formula  symmetry  case  experiment  functional  remark  result
trigonal HfSnS2Se2  P3m1  (0001) plane strained biaxially by -3.6%  -  LDA  -  cell volume per atom 21.6 Å3/atom
SnSi2  I4/mmm  -  -  PBE  -  heat of formation 0.39 eV per atom
Zr3SiO8  P-43m  on the lattice of Zr3TiO8  -  GW (G0W0 from PBEsol)  -  computed smallest direct gap 5.612 eV
NbMoAl6  P4/mmm  at 16 GPa  -  r²SCAN  -  a 3.693 Å; length of lattice vector c 8.186 Å; mass per unit volume 5.217 g/cm^3; average nearest-neighbor distance 2.611 Å; average distance from the Mo site to its 12 nearest neighbors 2.697 Å
NbCo4Ni3Si4  Pm  -  -  PBEsol  -  average distance from the Nb site to its 13 nearest neighbors 2.615 Å
monoclinic HfMoN2O2  C2/m  -  -  TPSS  -  computed electronic band gap 0.76 eV
monoclinic ZrTi7N8  C2/m  (001) plane strained biaxially by +1%  -  GFN1-xTB (tight binding)  -  strain energy 2.764 meV atom⁻¹; average in-plane stress (tensile positive) 3.878 GPa
monoclinic SnGeSiN4  Pm  -  -  PBEsol  -  distance from silicon to the closest atom in its first coordination shell 1.723 Å; d_max from Si to its first coordination shell 1.811 Å
gold  -  ε_biax = -2.25% in the (001) plane, all other strains zero  -  r²SCAN  -  electronic DOS in a window of about ±0.2 eV centered on the Fermi energy 0.263 states/eV per atom; Fermi velocity averaged over the Fermi surface 14.44 10⁵ m/s; strain energy 19.61 meV atom⁻¹; average in-plane stress (tensile positive) -8.345 GPa
orthorhombic magnesium germanium nitride  -  (001) plane strained biaxially by +1%  -  PBEsol  -  d_max from N to its first coordination shell 2.116 Å; ε⊥ (normal to the (001) plane) -0.655 %
FeBi2Se4  -  two-dimensional (2D) nanosheet, biaxially strained in plane by +1.5%  -  HSE06  doubtful: this k-mesh is coarse for a metal  vacuum work function 4.96 eV
monoclinic Na6ZnSn2  C2/m  ε_biax = +3.6% in the (010) plane, all other strains zero  -  PET-OMat-S (machine-learned potential)  -  strain energy 8.065 meV atom⁻¹; average in-plane stress (tensile positive) 1.163 GPa
monoclinic Mg2ZnCl6  C2/m  (100) plane strained biaxially by -1%  -  LDA  -  cell volume per atom 20.3 Å3/atom
rhombohedral TiMoGe  R3m  -  -  SevenNet-0 (machine-learned potential)  -  min. optical phonon freq. at Γ (imag. as negative) 139.3 cm⁻¹
trigonal MnBN2  P-3m1  pressurized to 8 GPa  -  rev-vdW-DF2  -  a 2.582 Å; length of lattice vector c 12.09 Å; mass per unit volume 4.458 g/cm^3; average nearest-neighbor distance 1.622 Å
silicon monophosphide  -  two-dimensional (2D) nanosheet, keeping the GeP lattice  -  rev-vdW-DF2  -  computed electronic band gap 1.69 eV
cubic CoPt  Pm-3m  -  CoPt (phase not stated): Young's modulus = 196.13 GPa (tempered after quenching, partly ordered)  EAM (force field)  doubtful: the cell is unstable against strain in DFT  Hill shear modulus 40.97 GPa; aggregate Young's modulus Y (VRH) 116.1 GPa; elastic stiffness coefficient c11 245.7 GPa; elastic stiffness coefficient c12 226.7 GPa; elastic stiffness coefficient c44 95.88 GPa; Voigt-Reuss-Hill Poisson ratio ν_VRH 0.417
cubic praseodymium hexaboride  Pm-3m  -  volume = 10.00 Å³/atom (diffraction)  MACE-MPA-0 (machine-learned potential)  not the ground state  cell volume per atom 10.4 Å3/atom
hexagonal boron monophosphide  P63/mmc  +1% uniaxial deformation along [1-100]  unstrained BP (F-43m): volume = 11.77 Å³/atom (diffraction)  rev-vdW-DF2  -  cell volume per atom 16.0 Å3/atom
zinc-blende GaAs  F-43m  -2% biaxial strain in the (110) plane  unstrained GaAs (F-43m): highest zone-centre phonon = 267.5 cm⁻¹ (zone-centre TO phonon)  PBEsol  without LO-TO splitting  highest Γ-point phonon frequency 276 cm⁻¹
tetragonal AlMoCo6  P4/mmm  -  -  RPBE  -  electronic DOS in a window of about ±0.2 eV centered on the Fermi energy 1.249 states/eV per atom; spin polarisation near the Fermi level -46.42 %; maximum site-projected spin moment 1.236 μB
layered perovskite K2La2Ti3O10  -  (110) plane strained biaxially by -0.8%  -  MACE-MPA-0 (machine-learned potential)  -  strain energy 1.138 meV atom⁻¹; average in-plane stress (tensile positive) -1.723 GPa
hexagonal YNi4Al  P-6m2  -  -  SevenNet-0 (machine-learned potential)  without LO-TO splitting  highest Γ-point phonon frequency 380 cm⁻¹
NaCrSe2  R-3m  -  volume = 20.34 Å³/atom (4 K, diffraction)  PBEsol+U  -  cell volume per atom 20.8 Å3/atom